Calculated properties

Task: estimate the PET-OMat-S (machine-learned potential) result for Mg at the Zn position (Mg_Zn) in cubic Y2ZnAl (Fm-3m) (1-in-8 replacement).
Answer: substitution energy 0.37 eV

Q: What does r2SCAN+D4 give for Tl substituting for Cd (site 1 of 4) in Cd4Zn3Te7 (R3m) (1 in 12) (remark: doubtful: it includes the strain energy of another functional's geometry)?
A: The substitution energy is 1.38 eV.

Q: What does DFT (r2SCAN) give for orthorhombic Ta2VNi6Zn3 (Cmmm)?
A: The density of states within about 0.4 eV of the Fermi energy is 0.587 states/eV per atom and the ΔE_mix vs. P4/mmm VNi2Zn and P4/mmm TaNi2Zn is -7.799 meV atom⁻¹.

Q: What does r2SCAN+SOC give for the orthorhombic Mg5In(100) surface (Amm2) (film thickness 9.7 Å) (remark: doubtful)?
A: The density of states within about 0.2 eV of the Fermi energy is 0.413 states/eV per atom.

Task: estimate the DFT (r2SCAN) result for a (100) surface slab of Ti2MoAl3 (film thickness ~8 Å, plane indexed on the ordered lattice, Si replacing the outermost Al atoms).
Answer: density of states within about 0.2 eV of the Fermi energy 0.591 states/eV per atom

Task: estimate the DFT-PBEsol result for a neutral Al vacancy (V_Al) (6-fold site) in rhombohedral La3Ag2Al7 (R-3m) (48-atom cell, chemical potentials of the pure elements).
Answer: formation enthalpy 2.16 eV

Task: estimate the DFT-PBEsol result for Zn2Ge2SbP3 (C2) (remark: doubtful).
Answer: average electron effective mass 0.09 m0

Q: What does vdW-DF-cx give for a neutral Zn vacancy (V_Zn) (site 3 of 4) in rhombohedral Mg2CdZn4O7 (R3m) (simulation box of 42 atoms) (remark: doubtful: the moment doesn't fit the electron count, so bands are partly filled on this k-mesh)?
A: The total magnetic moment per cell is 1.751 μB and the maximum atom-resolved spin moment is 0.297 μB.

Q: What does DFT-PBEsol give for TaCu5 (P4/mmm)?
A: The density of states within about 0.2 eV of the Fermi energy is 0.498 states/eV per atom.

Task: estimate the r2SCAN+D3(BJ) result for a neutral P vacancy (V_P) (site 2 of 6) in monoclinic In8P6AsSb (Pm) (32-atom cell, chemical potentials of the pure elements).
Answer: formation enthalpy 2.30 eV

Task: estimate the DFT (r2SCAN) result for rhombohedral MgNi2Cu3 (R-3m).
Answer: a-axis length 5.113 Å, c-axis length 18.83 Å, ρ_calc 7.765 g/cc, mean distance to the closest neighbouring atom 2.510 Å and shortest interatomic distance 2.498 Å

Q: What does DFT (LDA) give for Al at the In position (Al_In) in cubic SrPt4In (F-43m) (1-in-4 replacement)?
A: The substitution energy is 0.27 eV.

Q: What does DFT (r2SCAN) give for trigonal La2YLu3O9 (P3m1)?
A: The heat of formation is -3.71 eV per atom.

Q: What does WC give for a neutral H interstitial (H_i) in monoclinic Ti5In2 (C2/m) (titanium-rich, 28 atoms/cell) (remark: doubtful: it includes the strain energy of another functional's geometry)?
A: The formation enthalpy is -1.05 eV.

Q: What does DFT (r2SCAN) give for Y at the Sc position (Y_Sc) in tetragonal ScGeSe (P4/nmm) (with 25% yttrium)?
A: The density of states within about 0.4 eV of the Fermi energy is 0.364 states/eV per atom.

In the lab, bulk UBi2 (P4/nmm) shows a band gap of 0 eV (a metal, no gap).
Task: estimate the hybrid DFT (HSE06) result for the tetragonal uranium dibismuthide(001) surface (P4/nmm) (film thickness 8.8 Å) (remark: not the ground state).
Answer: calculated electronic band gap 0.00 eV